Within DFT-LDA, Al₈Ni₂PtIrCo₄ in Fmm2 (remark: doubtful: it includes the strain energy of another functional's geometry) is found to have a formation enthalpy of -0.7 eV/atom.
Mn4NiC2As in P-6m2 (-0.8% biaxial strain in the (11-20) plane) was studied in mBEEF, where its average DOS within approximately ±0.2 eV of the Fermi level equals 0.502 states/eV per atom, its spin polarization P close to the Fermi level equals -51.16 % and its largest local spin magnetic moment μ_spin equals 2.633 Bohr magnetons.
Within r2SCAN+D3(BJ), C₆Cl₂N₂S₄ in P2₁/c (at 2 GPa) (remark: without LO-TO splitting) is found to have a highest Γ-point phonon frequency of 1574 cm⁻¹.
Ga₂NSb in P3m1 (at 5 GPa) was studied in GGA-PBEsol (remark: without LO-TO splitting), where its highest Γ-point phonon frequency equals 582 cm⁻¹.
Within r²SCAN, Li3MgPt4Zn4 in Cm is found to have an avg. NN distance at the Pt site (12 neighbors) of 2.701 Å.
ordered In₀.₆Al₀.₄P₀.₈As₀.₂ in R3m was studied in GGA-PBEsol, where its harmonic average of the effective mass of holes over crystal directions equals 0.194 mₑ.
Within r²SCAN, AlGa₂BiN₄ in I-4 is found to have an atomic volume of 13 Å3/atom.
LaSiTe₃ in P-31m was studied in MACE-MPA-0+D3(BJ) (machine-learned potential) (remark: without LO-TO splitting), where its highest Γ-point phonon frequency equals 482 cm⁻¹.
V₂B in I4/mcm was studied in MS-PBEl, where its average DOS within approximately ±0.2 eV of the Fermi level equals 0.576 states/eV per atom.
PtCo₂ in C2/m (spins up-up-down-down) was studied in r2SCAN+SOC, where its largest local spin magnetic moment μ_spin equals 1.886 Bohr magnetons, its magnitude of the largest atomic orbital magnetic moment equals 0.062 Bohr magnetons and its energy relative to the state initialized with parallel spins equals 238.8 meV per Co atom.
Within HSE, Pt₂Si₃ in P6₃/mmc (at 4 GPa) is found to have a calculated E_g of 0.0 eV.
Ta3AgAu in Fmm2 (I4mm order) was studied in HSE, where its calculated E_g equals 0.0 eV.
NiTe2 in P63/mmc was studied in DFT-LDA (remark: doubtful: it includes the strain energy of another functional's geometry), where its energy per atom referenced to the R-3m structure equals 74.52 meV/atom.
IrNi6Cu5 in Immm was studied in TM, where its average DOS within approximately ±0.4 eV of the Fermi level equals 1.142 states/eV per atom, its spin polarization P close to the Fermi level equals -19.63 % and its largest local spin magnetic moment μ_spin equals 0.317 Bohr magnetons.
HfPdNiAl in P63mc was studied in SevenNet-0 (machine-learned potential), where its lowest zone-centre optic mode frequency (negative when imaginary) equals 68.10 cm⁻¹.
Within r²SCAN, OsTe₂Br₁₂ in C2/m is found to have a largest local spin magnetic moment μ_spin of 1.332 Bohr magnetons.
ZnCd₂Se₃ in P3m1 (on the lattice of Cd2ZnS3) was studied in Stillinger-Weber (force field), where its arithmetic mean of the Voigt and Reuss shear moduli equals 34.98 GPa, its Hill-averaged Young's modulus equals 92.08 GPa, its elastic stiffness coefficient c11 equals 121.9 GPa, its elastic stiffness coefficient c12 equals 55.34 GPa, its elastic stiffness coefficient c13 equals 62.59 GPa and its elastic stiffness coefficient c33 equals 153.1 GPa.
VLiPO₅ in Aem2 was studied in PET-OMat-S+D3(BJ) (machine-learned potential), where its atomic volume equals 11 Å3/atom.
Within HSE06+D3, C₃H₅NS₂ in P-1 (at 3 GPa) is found to have an a of 5.149 Å, a cell parameter along the b axis of 6.106 Å, a c of 7.273 Å, a density of 1.859 g cm⁻³, an average distance from each atom to its closest neighbor of 1.208 Å and a shortest center-to-vertex distance in the S coordination polyhedron of 1.662 Å. Measurements on C3H5NS2 (P-1) find a = 5.484, b = 6.5, c = 7.676 Å (single crystal, 150 K, single-crystal diffraction, on the paper's own axes).
Within HSE, Y₂O in P-3m1 is found to have a calculated E_g of 0.0 eV.
C₁₆Cl₈N₂ in P-1 was studied in PET-OMat-S+D3(BJ) (machine-learned potential) (remark: without LO-TO splitting), where its highest Γ-point phonon frequency equals 2240 cm⁻¹.
Within TM, Pb₂NiSr in Cmcm (at 3 GPa) is found to have an average DOS within approximately ±0.2 eV of the Fermi level of 0.575 states/eV per atom.
GdCuSi in P63/mmc (-4.5% biaxial strain in the (10-10) plane, other dimensions held) was studied in r²SCAN, where its net spin moment equals 2.4 μB/atom. As measured, unstrained GdCuSi (AlB2 type, P6/mmm) has a saturation moment per atom of 2.3 μB.
Ga₂Cu₂PtCoZr₂ in P-4m2 was studied in MACE-MPA-0 (machine-learned potential) (remark: doubtful: it relaxed to a cell whose proportions differ from the given one's by over 8%), where its formation enthalpy equals -0.5 eV/atom.
Within PET-OMat-S (machine-learned potential), cadmium sulfide (CdS) in R3m is found to have an elastic stiffness coefficient c44 of 15.71 GPa, a ν (Hill average) of 0.349, a longitudinal wave velocity of the polycrystalline aggregate of 4.104 km s⁻¹, an aggregate shear-wave velocity V_S of 1.976 km s⁻¹ and an elastic Debye temperature θ_D of 222.7 K. When CdS (P63mc) is measured, the Poisson's ratio is 0.364 (isotropic average of measured elastic constants), the transverse speed of sound is 1.76 km/s and the Debye temperature is 215 K (from elastic constants, low-temperature limit, T = 0). When CdS (wurtzite, P63mc) is measured, the longitudinal speed of sound is 4.24 km/s.
VNa₂KSe₄ in I-42m was studied in PBEsol+DMFT, where its largest long-lived d-shell local moment in the paramagnetic state equals 0.066 Bohr magnetons and its maximum instantaneous local moment of a d shell equals 1.711 Bohr magnetons.
Within GGA-PBEsol, cubic double perovskite UZnBa₂O₆ is found to have a ν (Hill average) of 0.323, a longitudinal wave velocity of the polycrystalline aggregate of 4.934 km s⁻¹, an aggregate shear-wave velocity V_S of 2.525 km s⁻¹ and an elastic Debye temperature θ_D of 345.1 K.
Within CAM-B3LYP, TaSrNO₂ in Ima2 is found to have a calculated direct band gap of 4.511 eV. In experiments on TaSrNO2 (I4/mcm), the optical gap is 2.1 eV (powder, diffuse reflectance onset).
Within GGA-PBEsol, Al₂InAg₃Se₆ in I-4 (at 2 GPa) is found to have a conduction-band effective mass of 0.09 mₑ.
AlLu₄Mg₃ in P4/mmm was studied in PET-OMat-S (machine-learned potential), where its atomic volume equals 25 Å3/atom.
ordered Sn₀.₆₂₅Ge₀.₃₇₅O in P4mm (-2.4% biaxial strain in the (001) plane) was studied in vdW-DF-cx, where its calculated direct band gap equals 1.517 eV.
vanadium monotelluride (VTe) in Cmcm (+2% biaxial strain in the (001) plane, other dimensions held) was studied in PBEsol+DMFT, where its largest long-lived d-shell local moment in the paramagnetic state equals 2.722 Bohr magnetons and its maximum instantaneous local moment of a d shell equals 2.978 Bohr magnetons.